Computed values

tetragonal ZnAl2Se4 in I-42m, (110) biaxial strain, ε = +2% by PBEsol+U => calculated energy band gap 1.8 eV; vs expt.: unstrained ZnAl2Se4 (I-4): band gap 3.52 eV (13 K, optical energy gap)
cubic ZrPdNiGe in F-43m by HSEsol => calculated energy band gap 0.0 eV
BeO in P42/mnm, +1.2% biaxial strain in the (001) plane by DD-PBE0 => calculated energy band gap 10.5 eV; vs expt.: unstrained BeO (P63mc): band gap 10.6 eV
orthorhombic RbO2Cl in Cmcm, (001) biaxial strain, ε = -0.5% by DFT (r2SCAN) => calculated energy band gap 2.9 eV
cubic Ba2AuBi in Fm-3m by M06-HF => calculated energy band gap 4.8 eV
NbAu4 in I4/m, -1.6% uniaxial strain along [001] by HSEsol => calculated energy band gap 0.0 eV
rhombohedral Cd3Al2Te6 in R3, constrained to the Zn3Al2Te6 lattice by HISS => calculated energy band gap 2.5 eV
KRbTl2O2 in Cm, -2.4% biaxial strain in the (010) plane by BLYP => calculated energy band gap 1.3 eV
La2Ir2Zn in Immm, on the lattice of La2Ni2Zn by hybrid DFT (HSE06) => calculated energy band gap 0.0 eV
rhombohedral Sr2NiAl in R3m by r²SCAN+rVV10 => calculated energy band gap 0.0 eV
Be4Te3O in P-43m by hybrid DFT (HSE06) => calculated energy band gap 0.6 eV
tetragonal Cu2GaBTe4 in I-4, [100] axis strained uniaxially by -0.5% by DFT (r2SCAN) => calculated energy band gap 1.0 eV
ScAlGe in P21/m by r²SCAN+SOC => calculated energy band gap 0.0 eV
rhombohedral PdHgF6 in R-3, constrained to the NiHgF6 lattice by evGW0@r²SCAN => calculated energy band gap 4.8 eV
monoclinic Y2Si2S7 in C2/m by BEEF-vdW => calculated energy band gap 1.5 eV
orthorhombic CaB2S4 in Cccm by HISS+SOC => calculated energy band gap 3.7 eV